Calculated properties

r2SCAN predicts that LaNiZn11 (space group C2/m, no. 12) has a heat of formation of -0.24 eV/atom.

r2SCAN gives Y3PtO (space group Cmcm, no. 63) a heat of formation of -1.83 eV/atom.

r2SCAN predicts that FeCo6 (space group C2/m, no. 12) has a heat of formation of -0.06 eV/atom.

r2SCAN predicts that ScMnGe (space group P-62m, no. 189) has a heat of formation of -0.69 eV/atom.

r²SCAN+rVV10 gives ErNbN2 (space group P63/mmc) a heat of formation of -1.84 eV/atom.

r²SCANh predicts that gallium arsenate (space group Cmmm, no. 65) has a heat of formation of -1.63 eV/atom. Measurements on GaAsO4 (P3121) find a formation enthalpy of -240.6 kcal/mol, or -1.739 eV/atom (298 K).

r2SCAN gives ZrNi3Ga2 (space group P6/mmm, no. 191) a heat of formation of -0.44 eV/atom.

r2SCAN predicts that ordered In0.125Al0.875As (space group F-43m, no. 216) has a heat of formation of -0.59 eV/atom.

r²SCAN+rVV10 gives Cs2AsTe3 (space group P2_1/c, no. 14) a heat of formation of -0.77 eV/atom.

r²SCAN+rVV10 gives SnV4O12 (space group C2, no. 5) a heat of formation of -2.35 eV/atom.

PBEsol predicts that Sr2Cu2In (space group Immm, no. 71) has a heat of formation of -0.18 eV/atom.

r2SCAN gives Cr4SnS8 (space group F-43m, no. 216) a heat of formation of -0.90 eV/atom.

r2SCAN gives Gd3GaO (space group Pnma, no. 62) a heat of formation of -1.54 eV/atom.

HSE06 predicts that ErBiO3 (space group Pnma, no. 62) has a heat of formation of -2.40 eV/atom.

r2SCAN gives Ti4O (space group Pmmm, no. 47) a heat of formation of -1.22 eV/atom.

optB86b-vdW gives β-strontium imide a heat of formation of -0.81 eV/atom.

r2SCAN gives Y2Al2Sn3 (space group C2/m, no. 12) a heat of formation of -0.46 eV/atom.

r2SCAN predicts that Sr5NbN5 (space group Pbcm, no. 57) has a heat of formation of -1.09 eV/atom.

r²SCAN+rVV10 predicts that ordered Mg0.2Zn0.8Se (space group P3m1, no. 156) has a heat of formation of -0.94 eV/atom.

r²SCAN+rVV10 predicts that half-Heusler FeTiTe has a heat of formation of -0.44 eV/atom.

r2SCAN predicts that Sr2CaSn2N2 (space group P2_1/m, no. 11) has a heat of formation of -0.71 eV/atom.

r2SCAN gives BaCd(CO3)2 (space group R-3, no. 148) a heat of formation of -1.95 eV/atom.

r2SCAN gives LiBeAs (space group P4/nmm, no. 129) a heat of formation of -0.58 eV/atom.

r2SCAN predicts that Ti2NbBi (space group P4/mmm, no. 123) has a heat of formation of -0.17 eV/atom.

r2SCAN gives titanium monoselenide (space group Pnma, no. 62) a heat of formation of -1.27 eV/atom. Experiment gives TiSe (phase not stated) a formation enthalpy of -222 kJ/mol (298.15 K, provisional value, uncertainty 42 kJ/mol, phase homogeneity range uncertain, calorimetry).

r2SCAN gives TaPd3 (space group Pm-3m, no. 221) a heat of formation of -0.29 eV/atom. Experiment gives TaPd3 (I4/mmm) a formation enthalpy of -144.4 kJ/mol (direct synthesis calorimetry at 1473 K).

r²SCAN+rVV10 gives Sr2ZnGeSi2 (space group Pmm2, no. 25) a heat of formation of -0.54 eV/atom.

r²SCAN+U gives Bi3V16O32 (space group P1, no. 1) a heat of formation of -2.35 eV/atom.

r2SCAN gives Ga4Cr2O9 (space group P-3c1, no. 165) a heat of formation of -2.17 eV/atom.

r2SCAN predicts that LiBa3N (space group C2/m, no. 12) has a heat of formation of -0.39 eV/atom.

r²SCAN+U gives Cr5(PO4)4 (space group P-1, no. 2) a heat of formation of -2.35 eV/atom.

r²SCAN+rVV10 gives SrCaLaBiO6 (space group Pc, no. 7) a heat of formation of -2.71 eV/atom.